With r2SCAN+rVV10, we obtain for a neutral Pb vacancy (V<sub>Pb</sub>) (next to 4 S and 2 Se) in ordered PbS<sub>0.5</sub>Se<sub>0.5</sub> (space group No. 47) (supercell size: 24 atoms) a theoretical widest gap near the Fermi level of 0.721 eV and a theoretical gap between filled and empty levels of 0.000 eV. Experimentally, undoped PbS0.5Se0.5 (alloy, Fm-3m) has a band gap of 0.33 eV (300 K).

With HSE06 hybrid DFT, we obtain for a neutral Si-on-Al antisite (Si<sub>Al</sub>) in a sheet of AlPSiS (supercell size: 48 atoms) (remark: doubtful) a net spin moment of the cell of 1 μB.

With MACE-MPA-0 (machine-learned potential), we obtain for TiCoIr (space group No. 74) a volume of 14.0 Å³/atom.

With DFT (PBEsol), we obtain for the Hf<sub>3</sub>Zr<sub>2</sub>CN<sub>4</sub> (110) surface (space group No. 139) (film 4.5 angstroms in thickness) a work function of 2.86 eV.

Calculations on a neutral La vacancy (V<sub>La</sub>) in LuLaO<sub>2</sub> (space group No. 166) (supercell size: 28 atoms) with r2SCAN meta-GGA yield a mean outward shift of the defect site's first shell of neighbours of 0.044 Å and a largest shift of a host atom of 0.060 Å.

Calculations on ZrIn<sub>2</sub>Al (space group No. 139) with WC (remark: doubtful: it includes the strain energy of another functional's geometry) yield a formation energy of -0.34 eV/atom.

Calculations on ordered ZnS<sub>0.25</sub>Se<sub>0.75</sub> (space group No. 8) with HSE06 hybrid DFT yield an onset of strong absorption (10 per μm) of 3.908 eV, a reflectance at 589 nm of 19.90 %, a refractive index at 589 nm of 2.611, an extinction coefficient at 589 nm of 0.000, a refractive index at 193 nm of 3.548 and an extinction coefficient at 193 nm of 1.465.

Calculations on a neutral Ta vacancy (V<sub>Ta</sub>) (site 3 of 3) in Ta<sub>3</sub>MoS<sub>7</sub>Se (space group No. 160) (supercell size: 36 atoms) with OFR2 yield a density of states within about 0.4 eV of the Fermi level of 0.530 states/eV per atom.

Calculations on Hg incorporated on the Ga sublattice (Hg<sub>Ga</sub>) in La<sub>3</sub>Co<sub>7</sub>Ga<sub>2</sub> (space group No. 12) (1 in every 6 substituted) with r2SCAN meta-GGA yield a density of states within about 0.4 eV of the Fermi level of 0.760 states/eV per atom, a spin polarisation near the Fermi level of -39.08 %, a net spin moment of the cell of 23.31 μB and a largest spin moment on one atom of 1.719 μB.

Calculations on the Sc<sub>4</sub>Pd<sub>2</sub>AgIn (10-10) surface (space group No. 166) (film 4.1 angstroms in thickness) with DFT (PBEsol) yield a theoretical band gap of 0.00 eV.

Calculations on a (11-20) film of FrZnBi (about 9 Å thick, with Sb for the outermost Bi) with HSE06 hybrid DFT yield a theoretical band gap of 1.36 eV.

With DFT-LDA, we obtain for Sn incorporated on the Bi sublattice (Sn<sub>Bi</sub>) (site 2 of 2) in CuBi<sub>4</sub>Te<sub>7</sub> (space group No. 164) (1 in every 12 substituted) a density of states within about 0.4 eV of the Fermi level of 0.469 states/eV per atom.